Within HSE06+D3(BJ), a neutral vacancy on the bismuth sublattice (VBi) (site 1 of 5) in Bi5SbTe9 (P3m1) (periodic cell with 45 atoms) is found to have a calculated widest gap near the Fermi level of 0.576 eV and a calculated gap between filled and empty levels of 0.000 eV.
O substituting for N (next to 1 Al, 1 In and 4 Sc) in Sc5In2AlN8 (C222) (1 in 16) was studied in DFT-PBEsol, where its substitution energy equals -2.40 eV.
Sr2CaInN (P4/mmm) was studied in DFT-PBEsol, where its density of states within about 0.4 eV of the Fermi level equals 0.846 states/eV per atom.
Within rVV10, substitutional gallium on the antimony site (GaSb) in Sb2Se2Te (R-3m) (sublattice concentration 1/26) is found to have a substitution energy of -0.20 eV.
Within DFT (r2SCAN), the (10-10) Pb2SnS2Te surface (P-3m1) (11.1 Å thick film) (remark: doubtful: the cell's symmetry or starting geometry may have kept it from a lower structure) is found to have an ionization energy of 4.93 eV.
A neutral Cr vacancy in Cr2Co (I4/mmm) (27-atom cell) was studied in hybrid DFT (HSE06), where its density of states within about 0.4 eV of the Fermi level equals 0.583 states/eV per atom.
RuPd2Pt6 (Immm) was studied in DFT-PBEsol (remark: doubtful: the cells may be in different spin or electronic states, so their differences needn't come from the stated change), where its volume equals 14.7 Å³ per atom.
Within DFT-PBEsol, substitutional copper on the nickel site (CuNi) in wolframite nickel tungsten oxide (sublattice concentration 1/4) is found to have a substitution energy of 0.62 eV.
Within vdW-DF3-opt1, substitutional antimony on the tellurium site (SbTe) (site 2 of 2) in RbScTe2 (R3m) (sublattice concentration 1/14) (remark: doubtful: it includes the strain energy of another functional's geometry) is found to have a substitution energy of 1.80 eV.
VMo2Mn3 (P4/mmm) was studied in SevenNet-l3i5 (machine-learned potential), where its volume equals 12.7 Å³ per atom.
pyrite-type cobalt diselenide was studied in DFT (r2SCAN), where its volume equals 16.3 Å³ per atom. Experiment gives CoSe2 (Pa-3) a volume of 16.76 Å³/atom (diffraction).
The (100) surface of KP (P212121) (9.0 Å film) was studied in hybrid DFT (HSE06), where its ionization energy equals 2.70 eV.
Within mBEEF, substitutional antimony on the tellurium site (SbTe) (site 2 of 2) in Cd7S2Se3Te2 (Cm) (sublattice concentration 1/6) is found to have a calculated gap between filled and empty levels of 0.000 eV.
Substitutional niobium on the aluminum site (NbAl) in perovskite Ti3AlC (14.3% Nb-doped) was studied in hybrid DFT (HSE06), where its density of states within about 0.4 eV of the Fermi level equals 0.419 states/eV per atom.
Within vdW-DF3-opt2, the (10-10) Ti3Cu4Si2 surface (P-62m) (10.5 Å thick film) is found to have a density of states within about 0.2 eV of the Fermi level of 0.662 states/eV per atom.
the (10-11) Co2PdNi2 surface (R-3m) (6.6 Å thick film) was studied in r2SCAN+rVV10, where its magnetic moment equals 1.14 μB per atom.
Within hybrid DFT (HSE06), the (001) Ru5Pt4 surface (I4/mmm) (7.6 Å thick film) (remark: doubtful) is found to have a density of states within about 0.2 eV of the Fermi level of 0.784 states/eV per atom.
Within PBEsol+D3(BJ), the (11-20) CdGaAsS surface (R3m) (16.2 Å thick film) is found to have an ionization energy of 5.32 eV.
A two-dimensional crystal of CdSn2O2Br2 (C2/m) (thickness of 2 layers) was studied in HSE12s, where its electron affinity equals 3.41 eV.
Within DFT-PBEsol, substitutional antimony on the sulfur site (SbS) (next to 3 Re) in TaRe3S4Te4 (R3m) (sublattice concentration 1/16) is found to have a substitution energy of 1.76 eV.
the (001) BaPdSn surface (P2_13) (3.5 Å thick film) was studied in hybrid DFT (HSE06) (remark: doubtful: it includes the strain energy of another functional's geometry), where its surface energy equals 0.72 J/m².
Within r2SCAN+D3(BJ)-ATM, SrTa2O6 (P-31m) is found to have a formation energy of -3.28 eV per atom.
the (10-10) Ti5Ta surface (P-62m) (8.7 Å thick film) was studied in DFT-PBEsol (remark: doubtful: the cells may differ in a second way, such as a distortion that only some of them made, so their differences needn't come from the stated change), where its surface energy equals 2.00 J/m².
A neutral hydrogen interstitial defect (H_i) in filled skutterudite LaPt4Ge12 (periodic cell with 34 atoms) was studied in DFT (r2SCAN), where its largest shift of a host atom equals 0.298 Å.